DFT results

CdZn2Te2Se [Cmc21] | HSE | calculated least direct gap 2.01 eV | calculated band gap with spin-orbit coupling 1.77 eV
Hf2MoTl [Fm-3m], (110) surface | RPBE | adsorption energy of N by RPBE -2.15 eV
In2SiS4 [C2/m] | HSE06 with spin-orbit coupling where it matters, at 300 K | density-of-states mass of the holes in HSE06 1.18 mₑ
aluminum arsenide | the study of doping limits (r2SCAN, against HSE06's band edges) | n-type doping limit below the conduction-band bottom -0.57 eV | p-type doping limit above the valence-band top -0.33 eV | higher doping limit -0.33 eV
Tl16Hg7OsTe16 [P1] | r2SCAN+rVV10 | magnetic moment 0.00 μB/atom
NdPd3S4 [Pm-3n], (110) surface | r²SCAN | surface energy 0.90 J/m2
weberite-type Y3TaO7 [C222_1] | r²SCAN | shear modulus 87 GPa | Young's modulus 218 GPa
Dy6Ni2Sn [Immm] | r2SCAN+rVV10 | elongation of the equilibrium shape 1.08 | flatness of the equilibrium shape 1.014 | share of the equilibrium shape on its main form of face 25 % | mean surface energy of the equilibrium shape 1.29 J/m² | sphericity of the equilibrium shape 0.97
Cs3P2I9 [P-3m1], (0001) surface | r2SCAN+rVV10 | surface energy 0.15 J/m2
Sc5Rh2Al4 [Pbam], (111) surface | r²SCAN | surface energy 1.64 J/m2
Li3PdCu3 [I4mm], (001) surface | RPBE | adsorption energy of H by RPBE -0.47 eV | adsorption energy of S by RPBE -2.41 eV | adsorption energy of H less that of S by RPBE 1.94 eV
ThNiSi2 [Cmcm] | r²SCAN | magnetic moment 0.00 μB/atom
Y2Al3 [Fdd2] | r²SCAN | formation energy -0.50 eV/atom
Hg3In2Se6 [R3], neutral Se vacancy, Se-rich | r2SCAN+rVV10 | formation energy 0.65 eV
tetragonal perovskite TiSnO3 | r²SCAN | shear modulus 41 GPa | Young's modulus 103 GPa
Hf2NbGe2 [P4/mbm], (310) surface | r²SCAN | work function 4.16 eV
OsSbTe [P2_1/c] | r²SCAN | bulk modulus 132 GPa
Co3Ni7 [C2/m] | r²SCAN (remark: 71% if the elements aren't told apart) | share of the equilibrium shape on its main form of face 37 %
Ta8Zn [I4/mmm], (210) surface | r2SCAN+rVV10 | work function 4.10 eV
BaPtGe3 [I4mm] | r²SCAN | volume 21.7 Å³/atom [observed: volume = 21.31 Å³/atom (293 K, diffraction)]
InTa2Se4 [Imm2] | r2SCAN+rVV10 | surface energy of the lowest termination of the easiest face 0.19 J/m²
Cd5Te4S [R3m] | r2SCAN+rVV10 | energy of the cheapest swap of two unlike atoms 3.38 eV
Ti11ReB24 [R-3m], (01-12) surface | r²SCAN | work function 3.86 eV
Ti5Al2CN2 [R-3m] | r²SCAN | density 4.38 g/cm³ | energy above competing phases 22 meV/atom | cohesive energy 5.99 eV/atom | states at Fermi level 0.42 per eV per atom